First-principles data

Within GFN1-xTB (tight binding), trigonal C5 Si6 Sn1 in P3m1 (at 1 GPa) is found to have an electronic DOS in a window of about ±0.4 eV centered on the Fermi energy of 0.271 states/eV per atom. Within r²SCAN, cubic O7 V2 Y2 in Fd-3m (at 4.5 GPa) (remark: doubtful) is found to have an electronic DOS in a window of about ±0.4 eV centered on the Fermi energy of 0.244 states/eV per atom. rhombohedral scandium monobismuthide (ScBi) in R-3m (on the lattice of AmBi) was studied in HSE06, where its electronic DOS in a window of about ±0.4 eV centered on the Fermi energy equals 0.133 states/eV per atom. Within optPBE-vdW, hexagonal Al1 Ru3 Sn1 Y1 in P6/mmm is found to have an electronic DOS in a window of about ±0.4 eV centered on the Fermi energy of 1.149 states/eV per atom and an energy difference ΔE with respect to the P-6m2 ordered configuration of -1.905 meV per atom. Pt6GeSi2 in Fmmm was studied in AM05, where its electronic DOS in a window of about ±0.4 eV centered on the Fermi energy equals 0.283 states/eV per atom. Within LDA, monoclinic ordered PtSe1.8Te0.2 in Cm (-3.6% uniaxial strain along [001]) is found to have an electronic DOS in a window of about ±0.4 eV centered on the Fermi energy of 0.299 states/eV per atom. tetragonal ordered Fe2Ga0.5Al2.5 in P4/mmm (spins ferromagnetic) was studied in PBEsol, where its electronic DOS in a window of about ±0.4 eV centered on the Fermi energy equals 0.822 states/eV per atom, its degree of spin polarisation around E_F equals -35.45 %, its modulus of rigidity (Hill average) equals 83.93 GPa, its VRH Young's modulus equals 211.9 GPa, its elastic stiffness coefficient c11 equals 255.3 GPa and its elastic stiffness coefficient c12 equals 114.7 GPa. rhombohedral Ag1 Co3 Ni2 Sb6 in R-3 was studied in HSE06, where its electronic DOS in a window of about ±0.4 eV centered on the Fermi energy equals 0.453 states/eV per atom. Within r²SCAN, Ti4GaC3 in P63/mmc is found to have an electronic DOS in a window of about ±0.4 eV centered on the Fermi energy of 0.244 states/eV per atom. tetragonal La3 N6 Ni2 in I4/mmm was studied in HSE06 (remark: not the ground state; doubtful), where its electronic DOS in a window of about ±0.4 eV centered on the Fermi energy equals 0.604 states/eV per atom. orthorhombic Co1 Ge1 Mn1 in Pnma was studied in PBEsol, where its electronic DOS in a window of about ±0.4 eV centered on the Fermi energy equals 0.640 states/eV per atom, its degree of spin polarisation around E_F equals -29.63 % and its maximum site-projected spin moment equals 3.011 Bohr magnetons. In the lab, Co1 Ge1 Mn1 (Pnma) shows an ordered moment of 3.54 μB (for Mn, 1.2 K, neutron powder diffraction). Within PBEsol, orthorhombic Cu1 Mo14 Nb1 in Cmmm (at 8 GPa) is found to have an electronic DOS in a window of about ±0.4 eV centered on the Fermi energy of 0.671 states/eV per atom. BaPbTiNbO6 in I4/mmm was studied in AM05, where its electronic DOS in a window of about ±0.4 eV centered on the Fermi energy equals 0.233 states/eV per atom. orthorhombic Ni2 Se1 Te1 Y7 in Imm2 (+0.5% uniaxial strain along [001]) was studied in SOGGA (remark: doubtful: the average over energy may be far from the value at the Fermi level itself, and can even change the other way), where its electronic DOS in a window of about ±0.4 eV centered on the Fermi energy equals 0.931 states/eV per atom. Within MS-B86bl, monoclinic Hf1 N5 Zr5 in C2/m is found to have an electronic DOS in a window of about ±0.4 eV centered on the Fermi energy of 0.368 states/eV per atom. monoclinic Ge4 Hf3 Rh4 Ti1 in Pm was studied in PBEsol, where its electronic DOS in a window of about ±0.4 eV centered on the Fermi energy equals 0.644 states/eV per atom. trigonal Hf1 S8 Sn2 V1 in P3m1 was studied in r2SCAN+D3(BJ), where its electronic DOS in a window of about ±0.4 eV centered on the Fermi energy equals 0.236 states/eV per atom, its degree of spin polarisation around E_F equals 85.39 % and its maximum site-projected spin moment equals 1.338 Bohr magnetons. CoAl2SO8 in Cmmm was studied in PBEsol+SOC, where its electronic DOS in a window of about ±0.4 eV centered on the Fermi energy equals 0.245 states/eV per atom, its maximum site-projected spin moment equals 0.651 Bohr magnetons and its maximum absolute site-resolved orbital moment m_orb equals 0.004 Bohr magnetons. trigonal Nb1 S3 Se5 Sn3 in P3m1 (at 1 GPa) was studied in LDA, where its electronic DOS in a window of about ±0.4 eV centered on the Fermi energy equals 0.462 states/eV per atom. Within PBEsol, tetragonal C1 Sn13 in I-4m2 is found to have an electronic DOS in a window of about ±0.4 eV centered on the Fermi energy of 0.219 states/eV per atom. Y6As5S in C2/m (+2% biaxial strain in the (001) plane) was studied in PBEsol, where its electronic DOS in a window of about ±0.4 eV centered on the Fermi energy equals 0.172 states/eV per atom, its strain energy per atom equals 8.074 meV per atom and its mean biaxial stress (tension positive) equals 2.868 GPa. monoclinic Sb1 Se3 Sn2 Te1 in C2 was studied in r²SCAN, where its electronic DOS in a window of about ±0.4 eV centered on the Fermi energy equals 0.323 states/eV per atom. Within optPBE-vdW, tetragonal Ni3 Pt5 Si4 in I-42m (I-42m order with 42% unlike pairs) is found to have an electronic DOS in a window of about ±0.4 eV centered on the Fermi energy of 0.436 states/eV per atom and a relative energy vs. the I-42m ordering with 75% heteroatomic pairs of 23.59 meV per atom. tetragonal Co4 Ge6 Mn1 in I-42m was studied in vdW-DF-cx, where its electronic DOS in a window of about ±0.4 eV centered on the Fermi energy equals 0.428 states/eV per atom, its degree of spin polarisation around E_F equals -18.51 % and its maximum site-projected spin moment equals 3.885 Bohr magnetons. Within optB88-vdW, monoclinic B1 Hf1 Zr1 in P2/m is found to have an electronic DOS in a window of about ±0.4 eV centered on the Fermi energy of 0.637 states/eV per atom. Within PBEsol, AuCuSnTe3 in P21/m (on the lattice of AgCuSnTe3) is found to have an electronic DOS in a window of about ±0.4 eV centered on the Fermi energy of 0.461 states/eV per atom. Within TM, Lu3Sb2Te in P63/mmc is found to have an electronic DOS in a window of about ±0.4 eV centered on the Fermi energy of 0.316 states/eV per atom. trigonal S2 Se4 Te2 Ti1 V3 in P3m1 was studied in r2SCAN+rVV10, where its electronic DOS in a window of about ±0.4 eV centered on the Fermi energy equals 0.409 states/eV per atom, its degree of spin polarisation around E_F equals 17.80 % and its maximum site-projected spin moment equals 1.205 Bohr magnetons. InAgO in Cmme (at 2.5 GPa) was studied in r²SCAN, where its electronic DOS in a window of about ±0.4 eV centered on the Fermi energy equals 0.125 states/eV per atom. monoclinic Au6 Ba2 In1 Tl5 in Pm was studied in PBEsol, where its electronic DOS in a window of about ±0.4 eV centered on the Fermi energy equals 0.394 states/eV per atom. Within HSE12s, trigonal Cu1 In9 Ni5 in P31m is found to have an electronic DOS in a window of about ±0.4 eV centered on the Fermi energy of 0.232 states/eV per atom. cubic Cr5 Mg1 Se8 in F-43m was studied in LDA, where its electronic DOS in a window of about ±0.4 eV centered on the Fermi energy equals 0.338 states/eV per atom, its degree of spin polarisation around E_F equals 80.03 % and its maximum site-projected spin moment equals 3.295 Bohr magnetons.